With r2SCAN+D3(BJ), we obtain for B substituting for Ge in rutile GeO2 [P42/mnm] (25% B) a net spin moment of the cell of 1 μB and a largest spin moment on one atom of 0.327 μB.
Calculations on the (010) face of Ga<sub>2</sub>In<sub>2</sub>La<sub>3</sub> [C2/m, #12] (6.2 Å thick layer) with DFT (PBEsol) yield a density of states within about 0.2 eV of the Fermi level of 1.005 states/eV per atom.
Calculations on the (001) face of VOF [P4<sub>1</sub>2<sub>1</sub>2, #92] (9.1 Å thick layer) with r2SCAN+D3(BJ)-ATM yield an electron affinity of 3.7 eV.
With DFT (PBEsol), we obtain for Ag<sub>4</sub>Sr [I4/mmm, #139] a volume of 22 Å³ per atom.
With rev-vdW-DF2, we obtain for the (100) face of CuZrSi<sub>2</sub> [P4/nmm, #129] (3.7 Å thick layer) (remark: doubtful: it includes the strain energy of another functional's geometry) a surface energy of 1.9 J/m².
Calculations on Al<sub>4</sub>CdSb<sub>3</sub>AsSe [Pm, #6] with DFT (r2SCAN) (remark: doubtful: it includes the strain energy of another functional's geometry) yield an energy of mixing from CdAl4As4Se and CdAl4Sb4Se in the R3m structure of 16.36 meV/atom.
With DFT (PBEsol), we obtain for the point defect Mo<sub>Al</sub>[0] in AlPtMo<sub>6</sub> [P-4m2, #115] (periodic cell with 32 atoms) a density of states within about 0.4 eV of the Fermi level of 0.749 states/eV per atom.
With DFT (PBEsol), we obtain for the point defect V<sub>Co</sub>[0] in CoFe<sub>3</sub> [P4/nmm, #129] (32-atom host supercell, Co-rich regime) a formation energy of 2.1 eV.
With PBEsol+DMFT, we obtain for Hf2ZrVN4 [R3m] a largest lasting moment of a d shell in the paramagnet of 1.878 μB and a largest instantaneous moment of a d shell of 2.392 μB.
Calculations on the (100) surface of MgBeSn2As4 [I-4] (14.4 Å film) with hybrid DFT (HSE06) yield an electron affinity of 3.5 eV.
Measurements on bulk Co3B (Pnma) find a band gap of 0 eV (a metal, no gap). With hybrid DFT (HSE06), we obtain for the (100) surface of Co3B [Pnma] (10.2 Å film) a theoretical band gap of 0.0 eV.
Calculations on the (010) surface of SrCuBiSe3 [P21/m] (4.1 Å film) with DFT (r2SCAN) yield an ionization potential of 4.7 eV.
Calculations on the point defect Ga<sub>i</sub>[0] in Ga<sub>2</sub>Au<sub>6</sub>Ca [P-31m, #162] (pure-element reservoirs, 27-atom supercell) with SevenNet-0 (machine-learned potential) yield a formation energy of 0.2 eV.
Calculations on the (100) surface plane of Ni2NdGe2 [I4/mmm, #139] (4.1 Å film) with DFT (PBEsol) yield a density of states within about 0.2 eV of the Fermi level of 1.590 states/eV per atom, a spin polarisation near the Fermi level of 59.27 % and a largest spin moment on one atom of 3.236 μB.
With N12-SX, we obtain for the (100) face of ZnLiKTe<sub>2</sub> [C2/m, #12] (12.0 Å thick layer) a theoretical smallest direct gap of 2.367 eV.
With WC, we obtain for the (110) surface of Mg3PtAu2 [P4/mmm] (4.5 Å film) (remark: doubtful) a work function of 3.6 eV.
Calculations on the point defect Li<sub>i</sub>[0] in CuBa<sub>2</sub>HgO<sub>4</sub> [P4/mmm, #123] (pure-element reservoirs, 32-atom supercell) with PET-MAD-S 1.6 (machine-learned potential) yield a formation energy of -0.4 eV.
Calculations on Nb substituting for Ta in TaCl4 [C2/m] (1 in 12) with HSE06+D3(BJ) yield a theoretical widest gap near the Fermi level of 2.008 eV and a theoretical gap between filled and empty levels of 2.008 eV.
Calculations on ordered Zr<sub>1.5</sub>Ti<sub>0.5</sub>Ni<sub>2</sub>InSb [C2, #5] with HSEsol (remark: doubtful) yield a mean electron effective mass of 0.39 electron masses.
With DFT (PBEsol), we obtain for the (110) surface of Sr3Bi2O [Cmcm] (11.3 Å film) a work function of 2.3 eV.
Calculations on As<sub>2</sub>SSe<sub>2</sub> [C2/m, #12] with HSE06+D3 yield a lattice constant a of 14.05 Å, a lattice constant b of 3.641 Å and a lattice constant c of 9.461 Å.
Calculations on the (010) face of WVAsP [Pmn2<sub>1</sub>, #31] (17.1 Å thick layer) with r2SCAN+D3(BJ)-ATM yield a density of states within about 0.2 eV of the Fermi level of 0.531 states/eV per atom.
With DFT (PBEsol), we obtain for the point defect Au<sub>Zn</sub> (4-fold site) in GaZn<sub>3</sub>Pt<sub>4</sub>Sr<sub>2</sub> [C222, #21] (1-in-9 replacement) a density of states within about 0.4 eV of the Fermi level of 0.316 states/eV per atom.
With DFT (r2SCAN), we obtain for the point defect Mn<sub>W</sub> (site 1 of 3) in W<sub>2</sub>N<sub>3</sub> [Cm, #8] (1-in-12 replacement) a density of states within about 0.4 eV of the Fermi level of 0.291 states/eV per atom.
Calculations on the (010) face of CoFeSi [Pnma, #62] (5.6 Å thick layer) with DFT (PBEsol) yield a density of states within about 0.2 eV of the Fermi level of 0.871 states/eV per atom, a spin polarisation near the Fermi level of -33.54 % and a largest spin moment on one atom of 2.401 μB.
With hybrid DFT (HSE06), we obtain for Hf<sub>2</sub>S [P6<sub>3</sub>/mmc, #194] a density of states within about 0.4 eV of the Fermi level of 0.338 states/eV per atom.
Experiment gives undoped V2O5 (Pmmn) an optical gap of 2.31 eV (powder, diffuse reflectance). With hybrid DFT (HSE06), we obtain for Hf substituting for V in B-V2O5 [C2/c] (1 in 8) (remark: doubtful: the cell isn't fully relaxed) a theoretical widest gap near the Fermi level of 2.934 eV and a theoretical gap between filled and empty levels of 0.000 eV.
Calculations on the point defect Te<sub>S</sub> (site 5 of 5) in ordered Mg<sub>0.4</sub>Cd<sub>0.4</sub>Zn<sub>0.2</sub>S [Imm2, #44] (1-in-15 replacement) with DFT (r2SCAN) yield a lattice constant a of 4.049 Å, a lattice constant b of 4.057 Å, a lattice constant c of 28.77 Å, a mean distance from the doped site to its 4 nearest neighbours of 2.741 Å and a change in volume per atom of 2.523 %.
Calculations on K<sub>4</sub>Mg<sub>4</sub>As<sub>2</sub>BiSb [I4mm, #107] with hybrid DFT (HSE06) (remark: doubtful) yield a hole mass (harmonic mean over directions) of 0.527 m_e.
Measurements on undoped SnO2 (P42/mnm) find a band gap of 3.6 eV (bulk). Calculations on the point defect Se<sub>Sn</sub> in rutile SnO<sub>2</sub> (1-in-8 replacement) with DD-r2SCANH yield a theoretical widest gap near the Fermi level of 3.800 eV and a theoretical gap between filled and empty levels of 3.800 eV.
With DFT (r2SCAN), we obtain for CuSc<sub>2</sub>Y [Cmcm, #63] a lattice constant a of 4.655 Å, a lattice constant b of 11.05 Å and a lattice constant c of 7.212 Å.
Calculations on the point defect Zn<sub>Ni</sub> (site 4 of 4) in Al<sub>6</sub>Ni<sub>4</sub>CoRh [Pmm2, #25] (1-in-8 replacement) with BEEF-vdW (remark: doubtful: it includes the strain energy of another functional's geometry) yield a substitution energy of 1.5 eV.